ilmenite-type MgGeO3 (R-3) (-1% uniaxial strain along [0001]) was studied in DFT (r2SCAN), where its mean transverse strain equals 0.169 %.
TaW3CN3 (P3m1, No. 156) was studied in DFT (PBEsol), where its bulk modulus equals 285 GPa.
Sr3Ti2ZrO9 (P-3m1, No. 164) (+1.2% biaxial strain in the (0001) plane) was studied in DFT (r2SCAN) (remark: without LO-TO splitting), where its top optical phonon equals 832 cm-1.
Within hybrid DFT (HSE06), AgLiHgSiS4 (I-4, No. 82) (on the lattice of AgLiHgSiSe4) is found to have a theoretical smallest direct gap of 1.991 eV.
Sn3Ge3Pb4 (R3m, No. 160) was studied in DFT (r2SCAN), where its energy of formation equals 0.17 eV/atom.
B3As2Sb (I-4m2, No. 119) (-1% biaxial strain in the (001) plane) was studied in DFT (r2SCAN), where its theoretical smallest direct gap equals 1.091 eV.
As measured, ZrO2 (P21/c) at ambient pressure has a volume of 11.72 Å³/atom (diffraction). rutile-type ZrO2 (P42/mnm, No. 136) (at 8 GPa) was studied in DFT (r2SCAN), where its volume equals 12.4 Å³/atom.
Within EAM (force field), Ta4CuNi2 (Cmmm, No. 65) is found to have a lowest optical phonon at the zone centre (negative if imaginary) of 69.74 cm⁻¹.
ZrTaNb4N6 (P-6m2, No. 187) was studied in PET-MAD-S 1.6 (machine-learned potential) (remark: without LO-TO splitting), where its top optical phonon equals 677 cm-1.
ZrHf2S2Se4 (P-3m1, No. 164) was studied in DFT (r2SCAN) (remark: doubtful: it includes the strain energy of another functional's geometry), where its energy of formation equals -1.65 eV/atom.
ScInAl2N4 (C2/m) was studied in HLE17, where its theoretical smallest direct gap equals 2.410 eV.
Within DFT (PBEsol), tetragonal scheelite BiVO4 (I41/a, No. 88) is found to have an energy of formation of -2.02 eV/atom.
Within DFT (r2SCAN), Ga2AsSb (Cm, No. 8) (+3% uniaxial strain along [100], other dimensions held) is found to have a lowest optical phonon at the zone centre (negative if imaginary) of 53.02 cm⁻¹.
Within r²SCAN+rVV10, ScTiCo4 (F-43m, No. 216) is found to have a volume of 12.3 Å³/atom.
Within PBEsol0, BaRaPd2O6 (P3m1, No. 156) is found to have a theoretical smallest direct gap of 4.382 eV.
PNO2F6 (C2/m, No. 12) (at 2 GPa) was studied in r²SCAN+D3(BJ), where its volume equals 10.8 Å³/atom.